Simulation summary

[r2SCAN] Au4Ag3Bi in Pmma, no. 51, Li(Au) (site 1 of 2), substituted fraction x = 1/16: lattice constant a = 9.551 angstrom, cell parameter along the b axis = 6.245 angstrom, cell parameter along the c axis = 5.066 angstrom, mean dopant–neighbour distance over the 12 closest atoms = 2.965 angstrom, lattice volume change on a per-atom basis = -0.463 %
[r2SCAN] Zr4PtGa in P4/mcc: lattice constant a = 6.700 angstrom, cell parameter along the c axis = 5.452 angstrom, density = 8.546 g/cm³, average nearest-neighbor distance = 2.814 angstrom, minimum distance between any two atoms = 2.726 angstrom
[r2SCAN] Sr4PdZn3 in Pmm2, no. 25, Ga(Zn) (site 3 of 3), substituted fraction x = 1/12: lattice constant a = 4.545 angstrom, cell parameter along the b axis = 4.541 angstrom, cell parameter along the c axis = 11.75 angstrom, mean dopant–neighbour distance over the 2 closest atoms = 2.653 angstrom, lattice volume change on a per-atom basis = -0.027 %
[r2SCAN] Ba5Bi2P in P-1, no. 2, C(P), substituted fraction x = 1/4: lattice constant a = 8.025 angstrom, cell parameter along the b axis = 9.197 angstrom, cell parameter along the c axis = 10.44 angstrom, mean dopant–neighbour distance over the 6 closest atoms = 2.933 angstrom, lattice volume change on a per-atom basis = -1.452 %
[r2SCAN] Sc6GaN7 in I4/mmm, no. 139, Mg(Sc) (site 1 of 3), 3.33% Mg substitution: lattice constant a = 3.164 angstrom, cell parameter along the c axis = 31.12 angstrom, mean dopant–neighbour distance over the 6 closest atoms = 2.244 angstrom, lattice volume change on a per-atom basis = -0.180 %
[r2SCAN] Zr2Zn3Al3 in Pmmm, no. 47, Ti(Zr), substituted fraction x = 1/8: lattice constant a = 4.035 angstrom, cell parameter along the b axis = 4.059 angstrom, cell parameter along the c axis = 8.018 angstrom, mean dopant–neighbour distance over the 12 closest atoms = 2.806 angstrom, lattice volume change on a per-atom basis = -1.231 %
[r2SCAN] ScGaAl4N6 in P3m1, no. 156, O(N) (site 2 of 6), substituted fraction x = 1/24: lattice constant a = 3.170 angstrom, cell parameter along the c axis = 15.50 angstrom, mean dopant–neighbour distance over the 4 closest atoms = 1.969 angstrom, lattice volume change on a per-atom basis = 0.251 %
[PBEsol] Zr4N, (110)-oriented film, roughly 11 angstroms thick: lattice constant a = 5.194 angstrom, cell parameter along the b axis = 6.497 angstrom, average nearest-neighbor distance = 2.189 angstrom, distance between the outermost atomic planes = 9.625 angstrom
[r2SCAN] tetragonal silicon(IV) sulfide, Re(Si), substituted fraction x = 1/8: lattice constant a = 5.563 angstrom, cell parameter along the c axis = 8.843 angstrom, mean dopant–neighbour distance over the 4 closest atoms = 2.236 angstrom, lattice volume change on a per-atom basis = 2.380 %
[r2SCAN] Hf3Pt4Si4 in C2/m, As substituting for Si (next to 3 Hf and 6 Pt), 1 in 12: lattice constant a = 7.881 angstrom, cell parameter along the b axis = 13.04 angstrom, cell parameter along the c axis = 4.014 angstrom, mean dopant–neighbour distance over the 9 closest atoms = 2.688 angstrom, lattice volume change on a per-atom basis = 0.854 %
[r2SCAN] ZrPdIn5 in P4/mmm, no. 123, Cu(Pd), substituted fraction x = 1/4: lattice constant a = 4.622 angstrom, cell parameter along the c axis = 7.242 angstrom, mean dopant–neighbour distance over the 8 closest atoms = 2.729 angstrom, lattice volume change on a per-atom basis = -0.303 %
[HSE06] Y2C3N6 in C2/m, no. 12, Ga(C) (site 1 of 2), substituted fraction x = 1/9: lattice constant a = 14.34 angstrom, cell parameter along the b axis = 3.748 angstrom, cell parameter along the c axis = 5.361 angstrom, mean dopant–neighbour distance over the 2 closest atoms = 1.723 angstrom, lattice volume change on a per-atom basis = 2.216 %
[HSE06] cubic calcium difluoride, Ba(Ca), 12.5% Ba substitution: lattice constant a = 5.568 angstrom, mean dopant–neighbour distance over the 8 closest atoms = 2.566 angstrom, lattice volume change on a per-atom basis = 5.614 %
[r2SCAN] SrNi2F6 in C2/m, no. 12: lattice constant a = 5.237 angstrom, cell parameter along the b axis = 9.060 angstrom, cell parameter along the c axis = 5.242 angstrom, density = 4.259 g/cm³, average nearest-neighbor distance = 2.051 angstrom, average bond length from Sr to its 6 closest atoms = 2.434 angstrom
[r2SCAN] Ga5AlN4As2 in Cm, no. 8, Sb(N) (site 2 of 4), substituted fraction x = 1/12: lattice constant a = 13.08 angstrom, cell parameter along the b axis = 3.513 angstrom, cell parameter along the c axis = 8.251 angstrom, mean dopant–neighbour distance over the 4 closest atoms = 2.529 angstrom, lattice volume change on a per-atom basis = 5.309 %
[r2SCAN] Ba5Ga5Sn in P-6m2: lattice constant a = 6.034 angstrom, cell parameter along the c axis = 10.90 angstrom; vs observed: a = 5.995, c = 10.86 Å (diffraction)
[HSE06] w-boron nitride in P63mc, no. 186: lattice constant a = 2.535 angstrom, cell parameter along the c axis = 4.191 angstrom; vs observed: a = 2.55 Å (wurtzite, 300 K)
[r2SCAN] wurtz-stannite Ag2CdSiS4: lattice constant a = 7.649 angstrom, cell parameter along the b axis = 7.043 angstrom, cell parameter along the c axis = 6.606 angstrom; vs observed: a = 7.957 Å (single crystal, 294 K, single-crystal X-ray diffraction, on the paper's own axes)
[r2SCAN] magnesium orthovanadate in Cmce, no. 64, S(O) (site 1 of 3), substituted fraction x = 1/16: lattice constant a = 6.108 angstrom, cell parameter along the b axis = 11.68 angstrom, cell parameter along the c axis = 8.556 angstrom, mean dopant–nearest-neighbour distance = 2.132 angstrom, lattice volume change on a per-atom basis = 6.712 %
[r2SCAN] pilsenite (Bi4Te3), Au(Bi) (6-fold site), substituted fraction x = 1/16: lattice constant a = 4.444 angstrom, mean dopant–neighbour distance over the 6 closest atoms = 3.362 angstrom, lattice volume change on a per-atom basis = -1.405 %
[r2SCAN] Co2AlSi2 in P-3m1, no. 164, Li(Al), substituted fraction x = 1/6: lattice constant a = 3.884 angstrom, cell parameter along the c axis = 4.583 angstrom, mean dopant–neighbour distance over the 6 closest atoms = 2.361 angstrom, lattice volume change on a per-atom basis = -0.511 %
[r2SCAN] Ta7W5 in Cmmm, no. 65, Mo(W) (next to 7 Ta and 7 W), substituted fraction x = 1/10: lattice constant a = 6.479 angstrom, cell parameter along the b axis = 19.55 angstrom, cell parameter along the c axis = 3.222 angstrom, mean dopant–neighbour distance over the 14 closest atoms = 2.977 angstrom, lattice volume change on a per-atom basis = -0.058 %
[HSE06] Ga4Al3N7 in Cm, no. 8, Mn(Al) (site 2 of 3), 16.7% Mn substitution: lattice constant a = 13.56 angstrom, cell parameter along the b axis = 3.172 angstrom, cell parameter along the c axis = 7.702 angstrom, mean dopant–neighbour distance over the 4 closest atoms = 1.966 angstrom, lattice volume change on a per-atom basis = 0.953 %
[r2SCAN] titanium trialuminide in I4/mmm, no. 139, Nb(Ti) (site 2 of 2), 12.5% Nb substitution: lattice constant a = 3.849 angstrom, cell parameter along the c axis = 33.66 angstrom, mean dopant–neighbour distance over the 12 closest atoms = 2.826 angstrom, lattice volume change on a per-atom basis = 0.107 %
[PBEsol] half-Heusler GdPdBi: lattice constant a = 6.665 angstrom, density = 10.61 g/cm³, average nearest-neighbor distance = 2.886 angstrom, minimum distance between any two atoms = 2.886 angstrom; vs observed: a = 6.691 Å (300 K, powder X-ray diffraction)
[r2SCAN] cubic zirconium(IV) carbide, Ga(Zr), substituted fraction x = 1/16: lattice constant a = 4.701 angstrom, mean dopant–neighbour distance over the 6 closest atoms = 2.369 angstrom, lattice volume change on a per-atom basis = -0.694 %
[r2SCAN] Hg3ZnTe4 in R3m, no. 160: lattice constant a = 4.565 angstrom, cell parameter along the c axis = 44.87 angstrom
[r2SCAN] Zr2Ge in P-62m: lattice constant a = 7.449 angstrom, cell parameter along the c axis = 3.810 angstrom, density = 6.940 g/cm³, average nearest-neighbor distance = 2.812 angstrom, minimum distance between any two atoms = 2.702 angstrom
[r2SCAN] Y2FeIr4P3 in C222, Co substituting for Ir (site 2 of 3), 1 in 12: lattice constant a = 5.697 angstrom, cell parameter along the b axis = 5.704 angstrom, cell parameter along the c axis = 9.802 angstrom, mean dopant–neighbour distance over the 4 closest atoms = 2.330 angstrom, lattice volume change on a per-atom basis = -0.768 %
[r2SCAN] InGa3N4 in P3m1, no. 156: lattice constant a = 3.267 angstrom, cell parameter along the c axis = 21.44 angstrom
[r2SCAN] NbCo3Al2 in P4/mmm, no. 123, Ge(Al), substituted fraction x = 1/8: lattice constant a = 2.775 angstrom, cell parameter along the c axis = 9.443 angstrom, mean dopant–neighbour distance over the 8 closest atoms = 2.415 angstrom, lattice volume change on a per-atom basis = -0.028 %
[r2SCAN] Ti5VC2N4 in Cm, no. 8: lattice constant a = 9.947 angstrom, cell parameter along the b axis = 2.997 angstrom, cell parameter along the c axis = 8.480 angstrom